Computed values

| Formula | Symmetry | System | Functional | Remark | Electron affinity [eV] | experiment |
|---|---|---|---|---|---|---|
| Li3PS4 | I-42m | (100) surface, 11.1 Å film | PW91 | - | 3.15 | - |
| Al2Ga3Sb5 (11-20) surface | R3m, rhombohedral | 8.7 Å film | LAK | - | 3.89 | - |
| O6Sr2WZn (010) surface | P21/c, monoclinic | 8.4 Å film | PBE0@PBE | - | 2.64 | - |
| AlInO3 (11-20) surface | R3m, rhombohedral | 9.7 Å film | WC | - | 4.38 | - |
| BrH4N (110) surface | P-43m, cubic | 5.6 Å film | TPSS | - | 1.63 | - |
| Li3Sb | Fm-3m | (110) surface, 18.5 Å film | DFT (PBEsol) | - | 3.06 | Li3Sb (hexagonal, P63/mmc): electron affinity = 2.9 eV (n-type photocathode) |
| wurtzite MgTe (10-10) surface | - | 15.8 Å film | HSE06@PBE | - | 3.07 | - |
| AgBiCl2O | Cmcm, orthorhombic | atomically thin sheet, 1 layer | rev-vdW-DF2 | - | 4.04 | - |
| GeSi (110) surface | C2/c, monoclinic | 9.9 Å film, hydrogen-capped | AM05 | - | 3.22 | - |
| BiSbSeTe2 | R3m, rhombohedral | atomically thin sheet, 3 layers | PBE+D3(BJ) | doubtful | 5.25 | - |
| HfO4Si (100) surface | P-421m, tetragonal | 9.0 Å film | r2SCAN meta-GGA | - | 2.54 | - |
| portlandite (CaH2O2) | - | atomically thin sheet, 1 layer | r²SCAN+D3(BJ) | - | 0.75 | - |
| Ca2ClSb (11-20) surface | P3m1, trigonal | 11.4 Å film | DFT-LDA | - | 3.08 | - |
| Ge2Sb2Te5 (010) surface | Cm, monoclinic | 12.0 Å film | r²SCAN+rVV10 | - | 4.05 | - |
| chalcopyrite CuInSe2 (110) surface | I-42d, tetragonal | 8.3 Å film | DFT (PBE) | - | 4.42 | CuInSe2 (chalcopyrite, I-42d): electron affinity = 4.58 eV (300 K) |
| ilmenite CdO3Ti (10-11) surface | - | 4.3 Å film | r2SCAN meta-GGA | - | 3.21 | - |
| BaNCSCl | P21/m | (010) surface, 11.4 Å film | DFT (PBEsol) | - | 1.70 | - |
| cubic AsB (110) surface | - | 11.8 Å film | DFT (PBEsol) | - | 5.05 | - |
| As2In6P3Sb (10-10) surface | P31m, trigonal | 19.5 Å film | HSE06 hybrid DFT | - | 4.02 | - |
| beta-F2Sn (001) surface | - | 8.2 Å film | DFT (PBEsol) | - | 2.17 | - |
| zinc-blende ZnSe | F-43m | (110) surface, 12.0 Å film | r2SCAN meta-GGA | - | 3.70 | electron affinity = 4.12 eV ((110) face, photoemission ionisation energy minus band gap) |
| Hf3Se8Zr | - | atomically thin sheet | PBE0@PBE | - | 4.32 | - |
| orthorhombic ZnSiN2 | Pna21 | (100) surface, 10.5 Å film | DFT (PBEsol) | - | 3.54 | - |
| wolframite InNbO4 (001) surface | - | 7.8 Å film | PBE0@PBE | - | 3.18 | - |
| AlAs4Ga3 (010) surface | Cm, monoclinic | 4.1 Å film | HSE06@PBE | - | 3.44 | - |
| AsGePZn (11-20) surface | R3m, rhombohedral | 8.0 Å film | optB86b-vdW | - | 4.81 | - |
| S2Se2TeZn5 (010) surface | Imm2, orthorhombic | 4.0 Å film | r2SCAN meta-GGA | - | 3.05 | - |
| In12SSe10Te | - | atomically thin sheet | LAK | doubtful | 3.77 | - |
| B3InP2Sb2 (11-20) surface | R3m, rhombohedral | 3.7 Å film | PBE+D3(BJ) | - | 3.86 | - |
| ZnGeN2 | P3m1 | (11-20) surface, 4.8 Å film | DFT (PBEsol) | - | 5.23 | - |
| β-O7Si2Y2 (110) surface | - | 16.1 Å film | WC | - | 2.05 | - |
| Si3Sn (11-20) surface | R3m, rhombohedral | 8.1 Å film, hydrogen-capped | DFT (PBE) | - | 3.51 | - |